Simulation summary

barium iron tin oxide (BaFe$_{2}$SnO$_{6}$) (P4/mmm); rigid-ion Morse (force field); min. optical phonon freq. at Γ (imag. as negative): -163.3 cm⁻¹
Cu$_{2}$CdSiS$_{4}$ (Pmn2$_{1}$), under biaxial strain of -0.75% in the (010) plane; SevenNet-l3i5 (machine-learned potential); V/N: 19.4 A^3/atom [measured: unstrained Cu2CdSiS4 (Pmn21): volume = 19.24 Å³/atom (diffraction)]
iron nickel fluoride (FeNiF$_{6}$) (R-3); LDA; largest local magnetic moment (spin contribution): 3.511 Bohr magnetons
CH$_{3}$I (P2$_{1}$/c); HSEsol; theoretical E$_{gap}$: 4.33 eV
Hf5Tl2N3 (R-3m); PET-OMat-S (machine-learned potential); single-crystal elastic constant C44: 80.65 GPa; VRH Poisson's ratio: 0.282; longitudinal sound velocity v$_{l}$ (polycrystalline): 4.271 km s⁻¹; transverse elastic wave velocity in the polycrystal: 2.351 km s⁻¹; θ$_{D}$^el: 309.2 K
ordered Cd$_{0.5}$Zn$_{0.5}$S$_{0.25}$Se$_{0.75}$ (R3m); MS-PBEl (remark: doubtful: it includes the strain energy of another functional's geometry); heat of formation: -0.58 eV/atom
ordered Ba$_{0.5}$Sr$_{0.5}$LaNO (R3m), ordered, space group R3m, 10% unlike pairs; r²SCAN; heat of formation: -2.17 eV/atom
ordered Mg$_{0.75}$Zn$_{0.25}$S$_{0.25}$Te$_{0.75}$ (R3m); PET-OMat-S (machine-learned potential); min. optical phonon freq. at Γ (imag. as negative): 30.74 cm⁻¹
intermetallic Mo$_{4}$Al$_{3}$ (Fmmm); HSE06; V/N: 15.1 A^3/atom
intermetallic Mn$_{3}$Sn (Pm-3m); r²SCAN+rVV10 (remark: not the ground state); density of states within about 0.2 eV of the Fermi energy: 1.069 states/eV per atom; average Fermi velocity: 3.254 10⁵ m/s; spin polarisation near the Fermi level: -63.33 %; largest local magnetic moment (spin contribution): 3.700 Bohr magnetons [measured: Mn3Sn (P63/mmc): ordered moment = 2.54 μB (single crystal, for Mn, single-crystal neutron diffraction at 300 K)]
intermetallic Cr$_{2}$Pt$_{2}$AgAu$_{3}$ (Fmmm); rVV10 (remark: doubtful: it includes the strain energy of another functional's geometry); heat of formation: 0.06 eV/atom
intermetallic Rh$_{5}$Co$_{7}$ (P3m1); HSE06; theoretical E$_{gap}$: 0.00 eV